First-principles data

When NbNi4Al [F-43m] is calculated with PBEsol, the density of states within about 0.2 eV of the Fermi level is 1.042 states/eV per atom, the shear modulus (Hill average) is 90.89 GPa, the Young's modulus (Hill average) is 239.1 GPa, the elastic constant C11 is 308.8 GPa, the elastic constant C12 is 169.6 GPa and the elastic constant C44 is 108.7 GPa.

We ran r2SCAN on Ta4IrMg3 [Pmmm] and found that its density is 11.73 g/cm³, its mean distance to the nearest neighbour is 2.737 Å, its lattice constant a is 4.408 Å, its lattice constant b is 4.766 Å, its lattice constant c is 6.662 Å and its mean distance from the Mg site to its 12 nearest neighbours is 2.978 Å.

We ran optB88-vdW on Zr6CrAs2 [P-62m] (at a pressure of 15 GPa) and found that its density of states within about 0.2 eV of the Fermi level is 0.724 states/eV per atom.

We ran PBEsol on cobalt monosilicide [C2/m] and found that its volume is 11 Å³/atom.

When Au2HPSe4 [P1] is calculated with r2SCAN, the hole mass (harmonic mean over directions) is 1.158 m_e.

When SnCdZnSe3 [Imm2] is calculated with PET-OMAD-S (machine-learned potential) (remark: without LO-TO splitting), the highest zone-center phonon frequency is 196 cm-1.

When TiVN2 [R-3m] (-1.2% uniaxial strain along [11-20]) is calculated with r2SCAN, the density of states within about 0.2 eV of the Fermi level is 0.526 states/eV per atom, the mean Fermi velocity is 4.794 10⁵ m/s, the energy relative to the unstrained cell is 2.089 meV/atom and the uniaxial stress, positive in tension is -5.826 GPa.

We ran PBEsol on Hg3SeTe2 [C2] and found that its bulk modulus is 31 GPa.

We ran BLYP on Ni7Cu2 [P-62m] and found that its net magnetic moment is 0.4 μB/atom.

In the lab, unstrained Ta3O8 (Pmma) shows a volume of 13.02 Å³/atom (diffraction). We ran HSE06 on Ta3O8 [Pmma] (uniaxially strained by -0.75% along [010]) and found that its volume is 13 Å³/atom.

We ran HSE12s on Nb2Co2GaBi [I-42d] and found that its calculated band gap is 1.1 eV.

As measured, ZnAl2O4 (Fd-3m) has a volume of 9.44 Å³/atom (diffraction). We ran HSE06 on zinc aluminate spinel and found that its volume is 9 Å³/atom.